First-principles data

We ran optB88-vdW on Ba$_2$PdGeSi$_2$ [Pmm2, No. 25] and found that its formation energy is -0.6 eV per atom.

When FeNi$_7$N [Pmma, No. 51] is calculated with r²SCAN, the volume is 10 Å³ per atom.

When a (110) slab of Mo$_5$As$_4$ [I4/m, No. 87] is calculated with r²SCAN, the surface energy is 1.1 J/m².

When the (100) surface of LaDy5Al6O18 [Pmc21] is calculated with r²SCAN, the surface energy is 1.8 J/m².

We ran r²SCAN on LiInF$_4$ [Pbcn, No. 60] and found that its formation energy is -2.9 eV per atom.

We ran GGA-PBEsol on the (110) surface of La6Cu5Sb8 [I-4] and found that its surface energy is 1.0 J/m².

When Na2CdGeO4 [I-42m] is calculated with HSE, the theoretical least direct gap is 3.88 eV.

We ran r2SCAN+rVV10 on RbHf6Si6Sb4Te2 [I4/mmm] and found that its volume is 21 Å³ per atom.

When Ag$_3$SbSe$_2$S$_2$ [C2, No. 5] is calculated with r2SCAN+rVV10, the bulk modulus is 39 GPa.

When Mg3Ti4Co4Cu3Sb7 [R3] is calculated with r²SCAN, the shear modulus is 67.4 GPa and the Young's modulus is 168 GPa.

When SrTh$_2$GeBiSb [P3m1, No. 156] is calculated with r2SCAN+rVV10, the bulk modulus is 61 GPa.

We ran HSE on Cs$_2$Bi$_4$O$_{11}$ [C2/m, No. 12] and found that its theoretical band gap is 1.7 eV.

When ordered LiTa$_{0.25}$Nb$_{0.75}$O$_3$ [R3, No. 146] is calculated with HSE, the theoretical band gap is 5.1 eV. Measurements on LiTa0.25Nb0.75O3 (alloy, R3c) find a band gap of 4.1 eV (diffuse reflectance).

When Hf$_2$GeN$_4$ [Fd-3m, No. 227] is calculated with r²SCAN, the theoretical band gap is 0.0 eV.

We ran r²SCAN on W$_2$Pd [C2/m, No. 12] and found that its density is 16.83 g/cm³, its energy above competing phases is 65 meV/atom, its cohesive energy is 6.65 eV/atom and its states at Fermi level is 0.58 per eV per atom.

When the H interstitial (H$_{i}$) in CuZnAlTe$_3$ [Cm, No. 8] is calculated with r2SCAN+rVV10, against HSE06's band edges, the defect's donor level, below the conduction-band bottom is 1.42 eV, the defect's acceptor level, above the valence-band top is 0.37 eV, the defect's deepest level, from the nearer band edge is 0.37 eV and the formation energy of interstitial H⁺ at the valence-band top is 1.29 eV.